Computed values

We ran r²SCAN-L on SnZnCu2SeTe3 in Cm (+3% biaxial strain in the (001) plane) and found that its theoretical energy band gap is 0.00 eV.
We ran PET-OMAD-S (machine-learned potential) on A15 PtNb3 and found that its volume is 16.9 Å3/atom. Measurements on PtNb3 (Pm-3n) find a volume of 17.13 Å³/atom (diffraction).
We ran HSE06+D3(BJ) on 2H-NbS2 (+2.4% biaxial strain in the (0001) plane, other dimensions held) (remark: without LO-TO splitting) and found that its highest phonon wavenumber at q = 0 (without LO–TO splitting) is 414 1/cm. Experiment gives unstrained NbS2 (3-layer polytype, R3m) a highest zone-centre phonon of 450 cm⁻¹ (Raman spectroscopy).
We ran mBEEF on CO2 in Pa-3 (at 4 GPa) and found that its theoretical smallest direct gap is 8.015 eV.
We ran DFT-PBEsol on ZnBaAsH in P3m1 (remark: doubtful: two programs disagree under PBEsol) and found that its harmonic average of the effective mass of holes over crystal directions is 1.084 m₀.
We ran HSEsol on magnesium aluminum tantalum oxide (Mg2AlTaO6) in Fm-3m and found that its theoretical smallest direct gap is 3.042 eV.
When GeSiC2 in P-4m2 (+2.4% biaxial strain in the (001) plane, other dimensions held) is calculated with PBEsol+D3(BJ), the E(ε) − E(0) is 18.82 meV/atom and the average in-plane stress (tensile positive) is 10.96 GPa.
When the Hf-W-Pd compound Hf2WPd in P4/mmm (+1.5% uniaxial strain along [110]) is calculated with PET-OMat-S (machine-learned potential) (remark: without LO-TO splitting), the highest phonon wavenumber at q = 0 (without LO–TO splitting) is 168 1/cm.